crystal & symmetry & method & bulk modulus B [GPa] & observed \\
\hline
Ta2MoFe & Fm-3m & r²SCAN & 220 & - \\
RuRh3In4 & Cmmm & r2SCAN+rVV10 & 183 & - \\
MnPtGe & Pnma & r²SCAN & 138 & - \\
LiBe2BO4 & I-42m & r²SCAN & 206 & - \\
Zn2Ga2O5 & R3m & r²SCAN & 184 & - \\
YMn2H & C2/m & GGA-PBEsol & 99 & - \\
RaSiO3 & C2/c & r²SCAN & 63 & - \\
RbCrTiV2O8 & Cm & r2SCAN+U & 60 & - \\
CsRbMgHg2Te4 & Ima2 & r2SCAN+rVV10 & 20 & - \\
luzonite-type In0.25Ga0.75N & - & r2SCAN+rVV10 & 183 & - \\
θ-Al2O3 & C2/m & r²SCAN & 205 & Al2O3 (corundum, R-3c): bulk modulus = 253 GPa (isothermal, ruby, powder XRD) \\
CaLaCoN2 & Pnma & r²SCAN & 98 & - \\
Rb7Th2Se8 & P-1 & r²SCAN & 20 & - \\
Li2PtIn & F-43m & r²SCAN & 81 & - \\
RaO & P6_3/mmc & r²SCAN & 67 & - \\
NiAlBO4 & Pnma & r2SCAN+U & 202 & - \\
Zr2Rh & I4/mmm & GGA-PBEsol & 147 & - \\
Ta3Nb6H5O7 & P4/mmm & r²SCAN & 244 & - \\
ordered Cd0.5Zn0.5Se & P3m1 & r²SCAN & 56 & - \\
Sr4CdSi & P2_1/m & r²SCAN & 25 & - \\
GaSbS4 & I-4 & r2SCAN+rVV10 & 21 & - \\
HP-Bi2O3 & - & r2SCAN+rVV10 & 52 & bulk modulus = 32.8 GPa (equation of state from high-pressure diffraction) \\
RuOsSi3 & Pbcn & r²SCAN & 228 & - \\
Na5Mn2GaF12 & P-1 & r2SCAN+U & 53 & - \\